Computed values

Q: What does r2SCAN meta-GGA give for Cu2CrSiSe4 (space group Pmn21) (+1.2% biaxial strain in the (100) plane)?
A: The average volume per atom is 21.8 Å³ per atom.

Task: estimate the r2SCAN meta-GGA result for trigonal Co2ZrP2 (space group P-3m1, No. 164).
Answer: average volume per atom 13.9 Å³ per atom

Q: What does PET-OMat-S (machine-learned potential) give for tetragonal AlNi4La2Si3 (space group P-4m2, No. 115) (remark: without LO-TO splitting)?
A: The maximum zone-center phonon frequency (no LO-TO splitting) is 312 cm^-1.

Task: estimate the r2SCAN meta-GGA result for orthorhombic FeY2C (space group Immm, No. 71) (ferromagnetic order).
Answer: DOS within ~0.4 eV of E_F 0.598 states/eV per atom, spin polarisation of the electronic states near the Fermi level -6.21 % and largest single-site spin moment (m_max) 2.131 μ_B

Task: estimate the HSE06+D3 result for GeH3F2NOS (space group P-1) (at 0.5 GPa) (remark: doubtful).
Answer: hole eff. mass (directional harmonic avg.) 3.925 m0

Q: What does HSE06 hybrid DFT give for Ca2Ta2O7 (space group Fd-3m) (+1.6% uniaxial strain along [111], other dimensions held)?
A: The theoretical lowest direct bandgap is 3.744 eV, the hole eff. mass (directional harmonic avg.) is 1.684 m0, the elastic strain energy is 3.016 meV per atom and the σ (uniaxial, tension positive) is 5.027 GPa.

Task: estimate the SG4 result for Zr4VC3N2 (space group R-3m).
Answer: enthalpy of formation -1.22 eV per atom

Q: What does PET-MAD-S 1.6 (machine-learned potential) give for tetragonal Al3Cu3SiSe8 (space group P-4, No. 81)?
A: The enthalpy of formation is -0.71 eV per atom.

Q: What does DFT (PBEsol) give for β-Pt3Nb (at 5 GPa)?
A: The DOS within ~0.4 eV of E_F is 0.513 states/eV per atom.

Task: estimate the HSE06 hybrid DFT result for tetragonal ordered AlP0.5Sb0.5 (space group I-42d, No. 122) (ε_[100] = -2.4%, uniaxial).
Answer: theoretical band gap 1.74 eV

Task: estimate the TASK result for orthorhombic PbBi2O5 (space group Cmc2_1, No. 36).
Answer: hole eff. mass (directional harmonic avg.) 2.225 m0

Task: estimate the r2SCAN meta-GGA result for tetragonal Au2USi2 (space group P4/nmm, No. 129) (remark: not the ground state; doubtful: it includes the strain energy of another functional's geometry).
Answer: enthalpy of formation -0.31 eV per atom

Q: What does DFT-LDA give for trigonal CaBa2Te3 (space group P-3m1, No. 164)?
A: The theoretical band gap is 1.38 eV.

Task: estimate the revM06 result for trigonal Cd3Se2Te (space group P31m, No. 157).
Answer: theoretical lowest direct bandgap 2.720 eV

Task: estimate the DFT-LDA result for inverse Heusler CoMn2Ge (space group F-43m, No. 216) (ε_[110] = +3.6%, uniaxial).
Answer: theoretical band gap 0.00 eV

Q: What does MS1 give for tetragonal Cr3Sr2As2O2 (space group I4/mmm, No. 139) (NSP calculation) (remark: doubtful: it includes the strain energy of another functional's geometry)?
A: The energy difference ΔE relative to the ferromagnetically initialised solution is 833.1 meV per Cr atom.

Q: What does DFT (PBEsol) give for orthorhombic VScO3 (space group Pnma, No. 62) (ε_[010] = +0.5%, uniaxial)?
A: The net magnetic moment μ is 0.40 μB per atom.

Q: What does HSE03 give for tetragonal PtRh5 (space group P4/mmm, No. 123) (in the Rh5Co lattice)?
A: The theoretical band gap is 0.00 eV.

Q: What does PBE0-1/3 give for BeCd3TeSe3 (space group R3m)?
A: The average volume per atom is 26.7 Å³ per atom.

Q: What does HSE12s give for orthorhombic Cr2Se2ClI (space group Pmm2, No. 25) (+3% biaxial strain parallel to (001), zero out-of-plane strain)?
A: The largest single-site spin moment (m_max) is 3.240 μ_B.

Q: What does DFT (PBEsol) give for rhombohedral Sn6CuPd (space group R-3, No. 148)?
A: The enthalpy of formation is -0.10 eV per atom.

Task: estimate the HSE06 hybrid DFT result for Pb4MgSe2Te3 (space group I4mm).
Answer: theoretical lowest direct bandgap 0.895 eV

In experiments on unstrained Zn2CuAu (Fm-3m), the volume is 14.38 Å³/atom (diffraction).
Task: estimate the r2SCAN meta-GGA result for orthorhombic Zn2CuAu (space group Pmmn, No. 59) (under biaxial strain of -2.4% in the (001) plane).
Answer: average volume per atom 14.0 Å³ per atom

Task: estimate the DFT (PBEsol) result for cubic CdNi7 (space group Fm-3m, No. 225) (remark: doubtful).
Answer: net magnetic moment μ 0.38 μB per atom

Q: What does PET-OMAD-S (machine-learned potential) give for rhombohedral ZnHg2PbTe4 (space group R3m, No. 160)?
A: The enthalpy of formation is -0.17 eV per atom.

Task: estimate the DFT (PBEsol) result for Cu2HgSnSe2S2 (space group Fmm2).
Answer: average volume per atom 22.6 Å³ per atom

Q: What does non-SCC DFTB (tight binding) give for orthorhombic tridymite (SiO2) (space group C222_1, No. 20) (uniaxially strained by +2% along [100], zero transverse strain)?
A: The elastic strain energy is 1.072 meV per atom and the σ (uniaxial, tension positive) is 1.246 GPa.

Q: What does DFT (PBEsol) give for WRh7 (space group Fm-3m)?
A: The Poisson's ratio (Voigt–Reuss–Hill average) is 0.258, the speed of sound (longitudinal, polycrystalline) is 6.304 km/s, the shear sound speed (polycrystalline) is 3.600 km/s and the elastic Debye temperature θ_D is 497.6 K.

Task: estimate the HSE06 hybrid DFT result for B2 MoTa (remark: without LO-TO splitting).
Answer: maximum zone-center phonon frequency (no LO-TO splitting) 229 cm^-1

Task: estimate the HSEsol result for Ti3Mo4 (space group I4/mmm) (-0.8% biaxial strain in the (001) plane).
Answer: DOS within ~0.2 eV of E_F 0.746 states/eV per atom, elastic strain energy 2.069 meV per atom and half-trace of the in-plane stress tensor (compression negative) -3.110 GPa

Task: estimate the rMS-RPBEl result for monoclinic CBr2OS (space group P2_1/c, No. 14) (remark: doubtful).
Answer: m_e* 2.54 m0

Q: What does PET-OMat-S (machine-learned potential) give for tetragonal ordered In0.8Ga0.2As (space group I-4, No. 82)?
A: The bulk modulus K is 50 GPa.